Ir<sub>4</sub>Cr<sub>3</sub> in I4/mmm, #139 by r2SCAN -> mass density 16.67 g/cm3, mean nearest-neighbour (NN) spacing 2.559 angstrom, cell parameter a 2.671 angstrom, lattice parameter c 25.83 angstrom, ⟨d⟩ from the Ir site to its 12 NNs 2.683 angstrom
Li2SnGeSe4 in I-42m by PBEsol -> mass density 4.775 g/cm3, mean nearest-neighbour (NN) spacing 2.513 angstrom, cell parameter a 6.860 angstrom, lattice parameter c 7.700 angstrom, ⟨d⟩ from the Sn site to its 8 NNs 3.187 angstrom
Na2Zn2SbAs in P-4m2 by PBEsol -> mass density 4.639 g/cm3, mean nearest-neighbour (NN) spacing 2.751 angstrom, cell parameter a 4.548 angstrom, lattice parameter c 6.461 angstrom, ⟨d⟩ from the Sb site to its 8 NNs 2.836 angstrom
Cu4Se3 in I41/amd by r2SCAN -> mass density 5.213 g/cm3, mean nearest-neighbour (NN) spacing 2.305 angstrom, cell parameter a 7.114 angstrom, lattice parameter c 12.36 angstrom, ⟨d⟩ from the Se site to its 4 NNs 2.358 angstrom
Hf6SiGe5 in C2 by r2SCAN -> mass density 11.37 g/cm3, mean nearest-neighbour (NN) spacing 2.627 angstrom, cell parameter a 8.503 angstrom, unit-cell parameter b 9.974 angstrom, lattice parameter c 5.345 angstrom, β (conventional cell) 109.5 deg
alpha-CF<sub>4</sub> in C2/c, #15 by HSE06+D3 -> mass density 2.178 g/cm3, mean nearest-neighbour (NN) spacing 1.326 angstrom, β (conventional cell) 119.4 deg, min. F–1NN distance 1.325 angstrom, d<sub>max</sub> from F to its first coordination shell 1.326 angstrom
Sn<sub>3</sub>S<sub>2</sub>SeTe<sub>3</sub> in R3, #146 by r2SCAN+D3(BJ) -> mass density 5.769 g/cm3, mean nearest-neighbour (NN) spacing 2.740 angstrom, cell parameter a 6.790 angstrom, ⟨d⟩ from the Sn site to its 6 NNs 2.792 angstrom
NbTaCaBaO<sub>6</sub> in F-43m, #216 by r2SCAN -> mass density 6.841 g/cm3, mean nearest-neighbour (NN) spacing 2.183 angstrom, cell parameter a 8.100 angstrom, ⟨d⟩ from the Ca site to its 12 NNs 2.864 angstrom
Cu<sub>4</sub>NbHf<sub>3</sub> in P4/mmm, #123 by PBEsol -> mass density 11.55 g/cm3, mean nearest-neighbour (NN) spacing 2.730 angstrom, cell parameter a 3.183 angstrom, lattice parameter c 12.52 angstrom, ⟨d⟩ from the Nb site to its 8 NNs 2.689 angstrom
NiMn<sub>3</sub> in P-4m2, #115 by PBEsol -> mass density 8.909 g/cm3, mean nearest-neighbour (NN) spacing 2.440 angstrom, cell parameter a 3.469 angstrom, lattice parameter c 3.461 angstrom, ⟨d⟩ from the Ni site to its 12 NNs 2.451 angstrom
Ti<sub>7</sub>ZrS<sub>8</sub> in P-6m2, #187 by r2SCAN -> mass density 4.636 g/cm3, mean nearest-neighbour (NN) spacing 2.486 angstrom, cell parameter a 6.592 angstrom, lattice parameter c 6.499 angstrom, ⟨d⟩ from the Zr site to its 6 NNs 2.553 angstrom
Cr3Os in Pm-3n by r2SCAN -> mass density 11.79 g/cm3, mean nearest-neighbour (NN) spacing 2.369 angstrom, cell parameter a 4.603 angstrom, ⟨d⟩ from the Os site to its 12 NNs 2.573 angstrom; vs experiment: a = 4.677 Å (diffraction)
LaIrSbO6 in P-31c by r2SCAN -> mass density 7.244 g/cm3, mean nearest-neighbour (NN) spacing 2.056 angstrom, cell parameter a 5.305 angstrom, lattice parameter c 10.33 angstrom
Li<sub>2</sub>SiF<sub>6</sub> in P321, #150 by r2SCAN -> mass density 2.986 g/cm3, mean nearest-neighbour (NN) spacing 1.751 angstrom, cell parameter a 8.165 angstrom, lattice parameter c 4.506 angstrom, ⟨d⟩ from the Si site to its 6 NNs 1.694 angstrom; vs experiment: density = 2.8 g/cm³ (hexagonal), a = 8.219, c = 4.558 Å (trigonal, X-ray diffraction)
Ta<sub>3</sub>HfSi<sub>2</sub>Ge<sub>2</sub> in Pm, #6 by r2SCAN -> mass density 11.78 g/cm3, mean nearest-neighbour (NN) spacing 2.549 angstrom, cell parameter a 5.067 angstrom, unit-cell parameter b 3.788 angstrom, lattice parameter c 6.780 angstrom, β (conventional cell) 90.66 deg
CoRbCs<sub>2</sub>O<sub>6</sub> in Fm-3m, #225 by r2SCAN -> mass density 4.397 g/cm3, cell parameter a 9.145 angstrom
InBNP in C2/m, #12 by r2SCAN+rVV10 -> mass density 4.604 g/cm3, mean nearest-neighbour (NN) spacing 1.721 angstrom, cell parameter a 13.45 angstrom, unit-cell parameter b 3.371 angstrom, lattice parameter c 5.986 angstrom, β (conventional cell) 114.9 deg
face-centered tetragonal In by PBEsol -> mass density 7.457 g/cm3, mean nearest-neighbour (NN) spacing 3.190 angstrom, cell parameter a 3.190 angstrom, lattice parameter c 5.026 angstrom, ⟨d⟩ from the In site to its 6 NNs 3.252 angstrom; vs experiment: density = 7.31 g/cm³ (face-centred tetragonal, 293 K), a = 3.253, c = 4.946 Å (tetragonal)
Ta<sub>2</sub>O<sub>5</sub> in C2/m, #12 by rVV10 -> mass density 7.349 g/cm3, mean nearest-neighbour (NN) spacing 1.931 angstrom, cell parameter a 13.18 angstrom, unit-cell parameter b 3.873 angstrom, lattice parameter c 3.911 angstrom, β (conventional cell) 90.27 deg; vs experiment: Ta2O5 (rhombic): density = 8.2 g/cm³
Lu<sub>2</sub>Pb<sub>2</sub>O<sub>5</sub> in P4/mmm, #123 by HSE06 -> mass density 9.523 g/cm3, mean nearest-neighbour (NN) spacing 2.278 angstrom, cell parameter a 4.256 angstrom, lattice parameter c 8.127 angstrom, mean first-shell distance at the Pb site 2.966 angstrom
Au4Ag2Cd3 in C2/m by PBEsol -> mass density 13.77 g/cm3, mean nearest-neighbour (NN) spacing 2.816 angstrom, cell parameter a 9.517 angstrom, unit-cell parameter b 2.908 angstrom, lattice parameter c 11.96 angstrom, β (conventional cell) 102.4 deg
InMg in C2/m, #12 by r2SCAN -> mass density 4.990 g/cm3, mean nearest-neighbour (NN) spacing 3.070 angstrom, cell parameter a 11.49 angstrom, unit-cell parameter b 3.342 angstrom, lattice parameter c 5.167 angstrom, β (conventional cell) 111.0 deg
rock-salt MgS in Fm-3m by r2SCAN -> mass density 2.671 g/cm3, mean nearest-neighbour (NN) spacing 2.597 angstrom, cell parameter a 5.195 angstrom, ⟨d⟩ from the Mg site to its 6 NNs 2.597 angstrom; vs experiment: density = 2.68 g/cm³ (cubic, theoretical density), a = 5.202 Å (NaCl type, 298 K)
MgTiNi4 in F-43m by r2SCAN -> mass density 6.868 g/cm3, mean nearest-neighbour (NN) spacing 2.491 angstrom, cell parameter a 6.671 angstrom, ⟨d⟩ from the Ti site to its 16 NNs 2.797 angstrom